Calculated properties

Q: What does PET-OMat-S (machine-learned potential) give for PtPdSi (space group #215)?
A: The enthalpy of formation is -0.69 eV per atom.

Q: What does DFT (PBEsol) give for WAs2 (tungsten diarsenide) (space group #180)?
A: The volume is 15.9 Å3/atom.

Task: estimate the PET-OMAD-S (machine-learned potential) result for ordered MgS0.5Te0.5 (space group #156) (-2.4% biaxial strain in the (11-20) plane) (remark: without LO-TO splitting).
Answer: highest Γ-point phonon frequency 349 cm-1

Task: estimate the vdW-DF-cx result for SbFeO3 (space group #99).
Answer: magnetic moment 0.00 Bohr magnetons per atom

Q: What does GW (G0W0 from PBE) give for AlSb (space group F-43m)?
A: The computed E_gap is 1.71 eV.
Measurements on AlSb (F-43m) find a band gap of 1.6 eV (sphalerite, 298 K).

Task: estimate the DFT (PBEsol) result for FeB-type titanium monosilicide (+1% uniaxial strain along [010]).
Answer: computed E_gap 0.00 eV
Experiment gives unstrained TiSi (Pnma) a band gap of 0 eV (metallic, no gap).

Task: estimate the DFT (PBEsol) result for 4H-SiC (space group P63mc) (started as P63mc (form 1)).
Answer: volume 10.3 Å3/atom
Experiment gives SiC (R3m) a volume of 10.33 Å³/atom (diffraction).

Task: estimate the DFT (PBEsol) result for TiHf2C2N (space group #107) (-4.5% uniaxial strain along [110], other dimensions held).
Answer: average nearest-neighbor distance 2.137 Å, min. N–1NN distance 2.137 Å and maximum first-shell bond length around nitrogen 2.330 Å

Q: What does DFT (PBEsol) give for Sr2TiSnO6 (space group Pmm2) (at 2.5 GPa)?
A: The volume is 12.4 Å3/atom.

Task: estimate the HSE06@PBE result for MgGeO3 (space group C2/m) (-0.75% uniaxial strain along [100]).
Answer: computed E_gap 4.47 eV
In the lab, unstrained MgGeO3 (Pbca) shows an optical gap of 5.68 eV (polycrystal, 295 K, diffuse reflectance).

Task: estimate the DFT (PBEsol) result for InBAs2 (space group #160).
Answer: volume 20.4 Å3/atom

Task: estimate the DFT (PBEsol) result for KS (dipotassium disulfide) (space group #194).
Answer: hole conductivity effective mass (directional harmonic mean) 1.085 m0

Q: What does PET-OMat-S (machine-learned potential) give for ordered In0.4Ga0.6As (space group #160) (+1% biaxial strain in the (0001) plane)?
A: The volume is 26.6 Å3/atom.

Task: estimate the DFT-LDA result for Ge3Si (space group P3m1).
Answer: computed Eg (direct) 0.240 eV

Q: What does WC give for LiScFe2O4 (space group #123)?
A: The computed E_gap is 0.00 eV.

Q: What does B3LYP give for TiAlI6 (space group #146) (on the lattice of TiCrI6)?
A: The magnetic moment is 0.12 Bohr magnetons per atom.

Task: estimate the DFT (PBE) result for Sr2ScTaO6 (space group #38).
Answer: hole conductivity effective mass (directional harmonic mean) 1.490 m0

Task: estimate the B3LYP result for SrPbTi2O6 (space group #123).
Answer: computed Eg (direct) 3.741 eV

Q: What does DFT-LDA give for ordered WSnSe1.5Te2.5 (space group #156)?
A: The average DOS within approximately ±0.4 eV of the Fermi level is 0.397 states/eV per atom.

Q: What does GFN1-xTB (tight binding) give for ordered Ge0.625Si0.375 (space group #8)?
A: The volume is 23.4 Å3/atom.

Q: What does rVV10 give for SnZnS2 (space group Pm) (remark: without LO-TO splitting)?
A: The highest Γ-point phonon frequency is 299 cm-1.

Q: What does DFT (r2SCAN) give for TiMoGe4 (space group #13) (on the lattice of TiMoSi4)?
A: The average nearest-neighbor distance is 2.510 Å and the average distance from the Ge site to its first coordination shell is 2.731 Å.

Task: estimate the PBE0 result for Ba4GeBr4 (space group #215).
Answer: computed E_gap 1.18 eV

Q: What does DFT (PBE) give for MgCo2Sn2S2 (space group #12) (-4.5% biaxial strain in the (001) plane, other dimensions held)?
A: The average nearest-neighbor distance is 2.382 Å, the min. Sn–1NN distance is 2.625 Å and the maximum first-shell bond length around tin is 2.969 Å.

Task: estimate the DFT (r2SCAN) result for α-quartz silica (+1% biaxial strain in the (0001) plane, other dimensions held).
Answer: electron effective mass m* 0.50 m0
In experiments on SiO2 (amorphous), the electron mass is 0.5 m_e (film, tunnelling effective mass, thermally grown thin oxide, Fowler-Nordheim tunnelling).

Q: What does LDA (VWN) give for NbCrCSi (space group #123)?
A: The average DOS within approximately ±0.2 eV of the Fermi level is 0.666 states/eV per atom, the mean carrier speed at the Fermi energy is 3.186 10⁵ m/s, the spin polarization ratio near the Fermi energy is 9.86 % and the highest spin magnetic moment among all atomic sites is 1.464 Bohr magnetons.

Task: estimate the DFT (PBE) result for an atomically thin sheet of WS2 (tungsten disulfide).
Answer: lowest Γ-point phonon frequency excluding acoustic modes (imaginary reported as negative) 286.9 cm-1

Task: estimate the PBE+D3(BJ) result for WV2ReS8 (space group #187) (remark: doubtful).
Answer: average DOS within approximately ±0.4 eV of the Fermi level 0.496 states/eV per atom and highest spin magnetic moment among all atomic sites 0.497 Bohr magnetons

Task: estimate the optB88-vdW result for ordered Si0.5Ge0.5 (space group #194) (remark: doubtful: it includes the strain energy of another functional's geometry).
Answer: enthalpy of formation 0.41 eV per atom

Task: estimate the PBE0@PBE result for B1 cesium hydride.
Answer: computed Eg (direct) 3.847 eV
Measurements on CsH (Fm-3m) find a band gap of 4.4 eV (at zero pressure).

Task: estimate the PBE+D3 result for ST12 carbon.
Answer: energy difference ΔE with respect to the R-3 phase 68.60 meV/atom

Q: What does SCAN give for ordered PbZr0.5Ti0.5O3 (space group #25) (-0.5% biaxial strain in the (001) plane) (remark: doubtful)?
A: The hole conductivity effective mass (directional harmonic mean) is 0.535 m0.